Q: What does GGA-PBEsol give for alpha-cristobalite SiO2 (P41212) (+2.4% biaxial strain in the (001) plane)?
A: The unit-cell edge length a is 5.168 Å, the unit-cell edge length c is 7.111 Å, the density ρ is 2.101 g/cm³, the mean nearest-neighbour (NN) spacing is 1.619 Å, the d_min(Si–first shell) is 1.619 Å and the maximum first-shell Si–neighbour separation r_max is 1.619 Å.
Experiment gives unstrained SiO2 (cristobalite, P41212) a density of 2.3 g/cm³ (listed as specific gravity). Experiment gives unstrained SiO2 (α-cristobalite, P41212) a = 4.973, c = 6.924 Å.

Task: estimate the GGA-PBE result for AlFeS7Sm3 (P6_3).
Answer: unit-cell edge length a 9.791 Å and unit-cell edge length c 6.165 Å

Task: estimate the GGA-PBEsol result for MoSi2Ti (P2_1/m) (-3.6% uniaxial strain along [001]).
Answer: unit-cell edge length a 4.868 Å, lattice constant b 4.040 Å, unit-cell edge length c 5.687 Å, density ρ 5.939 g/cm³, mean nearest-neighbour (NN) spacing 2.507 Å and d_min(Mo–first shell) 2.511 Å

Task: estimate the GGA-PBEsol result for Co3In2Te2 (R-3m) (spins alternating (0001) planes).
Answer: unit-cell edge length a 5.402 Å, unit-cell edge length c 15.04 Å, density ρ 8.668 g/cm³ and mean nearest-neighbour (NN) spacing 2.529 Å

Q: What does GGA-PBE give for baddeleyite-type NNbO (P2_1/c) (+3% uniaxial strain along [001])?
A: The unit-cell edge length a is 4.970 Å, the lattice constant b is 5.010 Å, the unit-cell edge length c is 5.368 Å, the density ρ is 6.199 g/cm³, the mean nearest-neighbour (NN) spacing is 2.005 Å and the d_min(Nb–first shell) is 1.986 Å.
Measurements on NNbO (P21/c) find a = 4.97, b = 5.033, c = 5.193 Å (298 K, X-ray diffraction, on the paper's own axes).

Task: estimate the GGA-PBEsol result for Ba2Ga2HgO6 (R-3m).
Answer: unit-cell edge length a 5.960 Å, unit-cell edge length c 18.20 Å, density ρ 6.323 g/cm³ and mean nearest-neighbour (NN) spacing 1.998 Å

Task: estimate the r²SCAN result for NTiW (Cm) (-2.25% biaxial strain in the (001) plane).
Answer: unit-cell edge length a 5.006 Å, lattice constant b 8.688 Å, unit-cell edge length c 4.877 Å, density ρ 11.54 g/cm³, mean nearest-neighbour (NN) spacing 2.059 Å and d_min(Ti–first shell) 2.029 Å

Q: What does GGA-PBE give for LuMn5Sn (Pnma)?
A: The unit-cell edge length a is 8.115 Å, the lattice constant b is 4.977 Å and the unit-cell edge length c is 10.45 Å.

Task: estimate the GGA-PBE result for Ge2Li2MgSn (R3m).
Answer: unit-cell edge length a 4.500 Å, unit-cell edge length c 22.06 Å, density ρ 3.890 g/cm³, mean nearest-neighbour (NN) spacing 2.679 Å, d_min(Sn–first shell) 2.679 Å and maximum first-shell Sn–neighbour separation r_max 3.325 Å

Q: What does PBE+D3(BJ) give for Mo3SnS8 (Imm2) (+0.75% biaxial strain in the (010) plane)?
A: The unit-cell edge length a is 3.251 Å, the lattice constant b is 23.74 Å, the unit-cell edge length c is 5.840 Å, the density ρ is 4.885 g/cm³, the mean nearest-neighbour (NN) spacing is 2.430 Å and the d_min(S–first shell) is 2.407 Å.

Q: What does GGA-PBE give for Lu2Ni3Si5 (Ibam) (+1% uniaxial strain along [010])?
A: The unit-cell edge length a is 9.522 Å, the lattice constant b is 11.06 Å, the unit-cell edge length c is 5.599 Å, the density ρ is 7.506 g/cm³, the mean nearest-neighbour (NN) spacing is 2.388 Å and the d_min(Si–first shell) is 2.239 Å.
In experiments on Lu2Ni3Si5 (Ibam), a = 9.604, b = 11.014, c = 5.512 Å (powder, X-ray diffraction, on the paper's own axes).

Q: What does GGA-PBEsol give for MoSi6W2 (C222) (+1% biaxial strain in the (001) plane)?
A: The unit-cell edge length a is 4.625 Å, the lattice constant b is 8.020 Å, the unit-cell edge length c is 6.556 Å, the density ρ is 8.633 g/cm³, the mean nearest-neighbour (NN) spacing is 2.553 Å and the d_min(W–first shell) is 2.569 Å.

Q: What does GGA-PBEsol give for a sheet of WMoSe4?
A: The unit-cell edge length a is 3.267 Å, the lattice constant b is 5.660 Å, the mean nearest-neighbour (NN) spacing is 2.517 Å, the vertical distance between the top and bottom atoms is 3.338 Å, the d_min(W–first shell) is 2.517 Å and the maximum first-shell W–neighbour separation r_max is 2.522 Å.

Q: What does GGA-PBE give for ordered SnS0.5Se0.5 (Pmm2)?
A: The unit-cell edge length a is 4.194 Å, the lattice constant b is 5.961 Å, the unit-cell edge length c is 4.291 Å, the density ρ is 5.394 g/cm³, the mean nearest-neighbour (NN) spacing is 2.854 Å and the d_min(Sn–first shell) is 2.777 Å.

Q: What does PBE+D3(BJ) give for ordered Al2Se1.5Te1.5 (P2/m)?
A: The unit-cell edge length a is 6.625 Å, the lattice constant b is 3.762 Å, the unit-cell edge length c is 9.625 Å, the density ρ is 5.037 g/cm³, the mean nearest-neighbour (NN) spacing is 2.572 Å and the cell angle beta (conventional cell) is 91.10 degrees.

Q: What does GGA-PBE give for Al3La2O9Sc (Cmmm)?
A: The unit-cell edge length a is 5.336 Å, the lattice constant b is 15.94 Å, the unit-cell edge length c is 3.770 Å, the density ρ is 5.674 g/cm³, the mean nearest-neighbour (NN) spacing is 2.020 Å and the d_min(Sc–first shell) is 2.528 Å.

Q: What does GGA-PBE give for Cd2GeO6Ti (R3) (+1% biaxial strain in the (0001) plane)?
A: The unit-cell edge length a is 5.312 Å, the unit-cell edge length c is 14.96 Å, the density ρ is 6.012 g/cm³, the mean nearest-neighbour (NN) spacing is 1.984 Å, the d_min(Ti–first shell) is 1.931 Å and the maximum first-shell Ti–neighbour separation r_max is 2.079 Å.

Task: estimate the GGA-PBE result for CdS3Zn2 (R3) (-2% biaxial strain in the (0001) plane).
Answer: unit-cell edge length a 6.720 Å, unit-cell edge length c 19.76 Å, density ρ 4.374 g/cm³, mean nearest-neighbour (NN) spacing 2.373 Å, d_min(Zn–first shell) 2.319 Å and maximum first-shell Zn–neighbour separation r_max 2.403 Å

Q: What does GGA-PBE give for Mn3NiSi2 (Pmc2_1)?
A: The unit-cell edge length a is 3.768 Å, the lattice constant b is 7.367 Å and the unit-cell edge length c is 4.991 Å.

Q: What does GGA-PBEsol give for Al2GaN4Sc (P3m1) (P3m1 order with 20% unlike pairs)?
A: The unit-cell edge length a is 3.218 Å, the unit-cell edge length c is 10.33 Å, the density ρ is 4.025 g/cm³ and the mean nearest-neighbour (NN) spacing is 1.929 Å.

Q: What does GGA-PBEsol give for rock salt sodium fluoride?
A: The unit-cell edge length a is 4.628 Å, the density ρ is 2.813 g/cm³ and the mean nearest-neighbour (NN) spacing is 2.314 Å.
Measurements on it find a = 4.64 Å (rock salt) and a density of 2.78 g/cm³ (villiaumite).

Q: What does GGA-PBEsol give for HfPtSi (Pnma) (-1.5% uniaxial strain along [001])?
A: The unit-cell edge length a is 6.566 Å, the lattice constant b is 3.891 Å, the unit-cell edge length c is 7.399 Å, the density ρ is 14.11 g/cm³, the mean nearest-neighbour (NN) spacing is 2.534 Å and the d_min(Si–first shell) is 2.445 Å.
When HfPtSi (Pnma) is measured, a = 6.549, b = 3.883, c = 7.506 Å (powder XRD, on the paper's own axes).

Task: estimate the GGA-PBEsol result for stannite-type Cu2HgSe4Sn.
Answer: unit-cell edge length a 5.824 Å, unit-cell edge length c 11.42 Å, density ρ 6.533 g/cm³ and mean nearest-neighbour (NN) spacing 2.452 Å
Measurements on it find a = 5.829, c = 11.418 Å (tetragonal, XRD) and a density of 6.514 g/cm³ (tetragonal, calculated from X-ray lattice parameters).

Q: What does r²SCAN give for Sr3Zr2SnO9 (P4/mmm) (at 3 GPa)?
A: The unit-cell edge length a is 4.107 Å, the unit-cell edge length c is 12.26 Å, the density ρ is 5.686 g/cm³, the mean nearest-neighbour (NN) spacing is 2.208 Å and the average Sr-site bond length (12 nearest neighbors) is 2.899 Å.

Task: estimate the r²SCAN result for AlGaO6Sc2 (P-6m2) (-0.75% uniaxial strain along [1-100]).
Answer: unit-cell edge length a 3.238 Å, unit-cell edge length c 11.66 Å, density ρ 4.409 g/cm³, mean nearest-neighbour (NN) spacing 1.935 Å, d_min(O–first shell) 1.856 Å and maximum first-shell O–neighbour separation r_max 2.132 Å

Q: What does GGA-PBEsol give for Ta3Nb4N7 (C2/m) (at 6 GPa)?
A: The unit-cell edge length a is 13.32 Å, the lattice constant b is 3.075 Å, the unit-cell edge length c is 7.629 Å, the density ρ is 11.62 g/cm³, the mean nearest-neighbour (NN) spacing is 2.153 Å and the d_min(Ta–first shell) is 2.140 Å.

Task: estimate the GGA-PBE result for BCFe (P6_3mc) (-1% biaxial strain in the (11-20) plane).
Answer: unit-cell edge length a 2.704 Å, unit-cell edge length c 7.411 Å, density ρ 5.535 g/cm³, mean nearest-neighbour (NN) spacing 1.741 Å, d_min(Fe–first shell) 2.018 Å and maximum first-shell Fe–neighbour separation r_max 2.310 Å

Task: estimate the GGA-PBEsol result for MgCd3Zn2Te6 (P3m1) (-1% biaxial strain in the (0001) plane).
Answer: unit-cell edge length a 4.428 Å, unit-cell edge length c 22.32 Å, density ρ 5.513 g/cm³, mean nearest-neighbour (NN) spacing 2.716 Å, d_min(Cd–first shell) 2.772 Å and maximum first-shell Cd–neighbour separation r_max 2.795 Å

Task: estimate the GGA-PBEsol result for AgAuO (P4/mmm) (at 2.5 GPa).
Answer: unit-cell edge length a 3.247 Å, unit-cell edge length c 4.323 Å, density ρ 11.69 g/cm³, mean nearest-neighbour (NN) spacing 2.206 Å and average Au-site bond length (4 nearest neighbors) 2.296 Å

Q: What does GGA-PBEsol give for ordered Hf0.75Zr0.25O2 (P-42m) (+1% biaxial strain in the (001) plane)?
A: The unit-cell edge length a is 5.086 Å, the unit-cell edge length c is 5.122 Å, the density ρ is 9.459 g/cm³, the mean nearest-neighbour (NN) spacing is 2.065 Å, the d_min(Hf–first shell) is 2.054 Å and the maximum first-shell Hf–neighbour separation r_max is 2.069 Å.

Task: estimate the GGA-PBE result for ordered W0.5Mo0.5O3 (Amm2) (at 4.5 GPa).
Answer: unit-cell edge length a 7.413 Å, lattice constant b 5.481 Å, unit-cell edge length c 5.510 Å, density ρ 5.574 g/cm³, mean nearest-neighbour (NN) spacing 1.797 Å and d_min(O–first shell) 1.740 Å

Q: What does GGA-PBE give for B2 PtSc (Pm-3m)?
A: The unit-cell edge length a is 3.303 Å, the density ρ is 11.06 g/cm³ and the mean nearest-neighbour (NN) spacing is 2.861 Å.
In the lab, it shows a = 3.27 Å (CsCl type).